Crystal & Space group & Case & Theory & Mean atomic volume [Å³ per atom] & experiment \\
\hline
V$_{2}$CrO$_{7}$ & P$\bar{1}$ & - & DFT (r2SCAN) & 15.9 & - \\
NiScLiSi & F$\bar{4}$3m & - & DFT (PBE) & 13.3 & - \\
Ca$_{3}$SiO & I4/mmm & no spin & DFT (r2SCAN) & 20.7 & Ca3SiO (Pnma): volume 20.98 Å³/atom (diffraction) \\
W$_{3}$Ti & Fm$\bar{3}$m & - & DFT (PBE) & 16.0 & - \\